First-principles data

Ta2O5 (ditantalum pentoxide) in Pmmn, orthorhombic, +1% (001) biaxial strain; PBE; E(ε) − E(0) 3.924 meV/atom; avg. in-plane stress (+ = tension) 4.736 GPa
Co2RhRu in C2/m, monoclinic; PBE; minimum first-shell distance around Rh 2.591 Å; largest Rh–ligand distance in the first coordination shell 2.631 Å
AlGaInN3 in Imm2, orthorhombic, +1.2% (001) biaxial strain; PBE; average volume per atom 12.9 Å³/atom
CdZnTe2 in Cm, +1.5% biaxial strain in the (001) plane; PBEsol; mh* (harmonic average over directions) 0.199 m_e; E(ε) − E(0) 2.483 meV/atom; avg. in-plane stress (+ = tension) 0.923 GPa
Au4Cu5Sn3 in P3m1; LDA; calculated band gap 0.00 eV
ordered Ga0.5Al0.5As0.5Sb0.5 in Pmm2, orthorhombic, -1% (001) biaxial strain; LDA (remark: without LO-TO splitting); highest Γ-point phonon frequency 358 1/cm
ordered Ga0.5Al0.5P0.5Sb0.5 in P3m1, trigonal; LDA; lowest ω_opt(Γ) (< 0 if imaginary) 60.22 1/cm
BiInNi2 in Pmn21, orthorhombic, +3.6% [010] uniaxial strain, lateral dimensions fixed; PBEsol; average nearest-neighbour interatomic distance 2.602 Å; minimum first-shell distance around Ni 2.505 Å; largest Ni–ligand distance in the first coordination shell 2.927 Å
ordered Ca0.5Ba0.5TiO3 in P4/mmm, tetragonal; PBE; crystal density 4.935 g/cm^3; average nearest-neighbour interatomic distance 2.122 Å; a-axis lattice constant 3.963 Å; lattice parameter c 7.909 Å; average of the 12 shortest interatomic distances from the Ba site 2.854 Å
Ga3O4 in Fd-3m, cubic, same cell size and shape as Co3O4; PBE; average nearest-neighbour interatomic distance 1.908 Å; average distance from the Ga site to its first coordination shell 1.933 Å
As2H2Ni2O10Pb in C2/m, monoclinic; LDA (remark: not the ground state); maximum spin magnetic moment on a single atom 0.713 Bohr magnetons
AuCl3In2 in P-3m1, trigonal, at 3 gigapascals; PBEsol; average volume per atom 24.3 Å³/atom
NaLiNb2S6 in R3; HSE03; calculated band gap 1.34 eV
KLiTaNbO6 in R3; mBJ; calculated band gap 3.70 eV
Y2ScGaAlN5 in Cm; PBEsol; a-axis lattice constant 10.40 Å; unit-cell edge length b 3.191 Å; lattice parameter c 7.939 Å; crystal density 5.519 g/cm^3; average nearest-neighbour interatomic distance 2.106 Å; cell angle beta (conventional cell) 117.2 degrees
1T-platinum(IV) selenide in P-3m1, trigonal, uniaxial strain ∥ [0001]: -2%; rev-vdW-DF2; average DOS within approximately ±0.2 eV of the Fermi level 0.226 states/eV per atom; mean magnitude of the group velocity on the Fermi surface 4.279 10⁵ m/s; E(ε) − E(0) 0.900 meV/atom; σ (uniaxial, tension positive) -0.689 GPa
Fe2Ni in P-3m1, trigonal, -2.4% (0001) biaxial strain; LDA; calculated band gap 0.00 eV
Ag3CuIn2Sn2 in Pm; PBE; minimum first-shell distance around Sn 2.767 Å; largest Sn–ligand distance in the first coordination shell 3.739 Å
O8RuTiW2 in P2/m, monoclinic, +1% (001) biaxial strain; PBE; average volume per atom 11.2 Å³/atom
TaNb4N5 in R-3m, at 16 GPa; r2SCAN+rVV10; average DOS within approximately ±0.2 eV of the Fermi level 0.442 states/eV per atom
IrSi (iridium monosilicide) in Pmmn, orthorhombic, at 8 gigapascals; vdW-DF-cx; average DOS within approximately ±0.2 eV of the Fermi level 0.444 states/eV per atom; mean magnitude of the group velocity on the Fermi surface 5.161 10⁵ m/s
AlRu5Ta2Ti2 in Amm2, orthorhombic, uniaxial strain ∥ [001]: +2%; PBEsol; E(ε) − E(0) 4.953 meV/atom; σ (uniaxial, tension positive) 5.588 GPa
HgSb2Si in R3m, rhombohedral; SCAN; average DOS within approximately ±0.2 eV of the Fermi level 0.226 states/eV per atom; mean magnitude of the group velocity on the Fermi surface 10.24 10⁵ m/s
alpha-titanium in P63/mmc, hexagonal; PET-MAD-S 1.6 (machine-learned potential); average volume per atom 17.4 Å³/atom; vs measured: volume = 17.66 Å³/atom (diffraction)
EuTiO3 (europium(II) titanate) in Pm-3m, cubic; PBEsol; total magnetic moment per atom 1.37 μ_B/atom; vs measured: EuTiO3 (I4/mcm): saturation moment per atom = 1.386 μB (powder, in a saturating field, 1.3 K, saturation magnetisation above 1.4 T)
EuSn3 in Pm-3m, cubic; r2SCAN (remark: not the ground state); average volume per atom 26.9 Å³/atom
CoGa3 in P42/mnm, tetragonal; PET-OMat-S (machine-learned potential); E_f -0.26 eV per atom; vs measured: formation enthalpy = -118 kJ/mol (give or take 0.023, by high-temperature direct synthesis calorimetry)
MgZrIr6Si4 in P6/mmm; PET-OMat-S (machine-learned potential) (remark: without LO-TO splitting); highest Γ-point phonon frequency 506 1/cm
AlP (aluminum monophosphide) in P63mc, hexagonal, same cell size and shape as AlAs; PBE; calculated band gap 2.02 eV; vs measured: unstrained AlP (sphalerite, F-43m): band gap = 2.5 eV (298 K)
O9Pb3Ru2Sn in P4/mmm, tetragonal; MACE-MPA-0 (machine-learned potential) (remark: without LO-TO splitting); highest Γ-point phonon frequency 705 1/cm
monoclinic hafnium(IV) oxide, +1.5% (001) biaxial strain; PBE; avg. in-plane stress (+ = tension) 5.842 GPa
K2PO3F (dipotassium fluorophosphate) in Pnma, orthorhombic; r2SCAN; largest P–ligand distance in the first coordination shell 1.649 Å